How well do first-principles methods describe NdZn2 (Imma)?

Volume: expt.: 21.44 Å³/atom (diffraction) | calculated: r2SCAN 21.09 Å³/atom; PBEsol 20.29 Å³/atom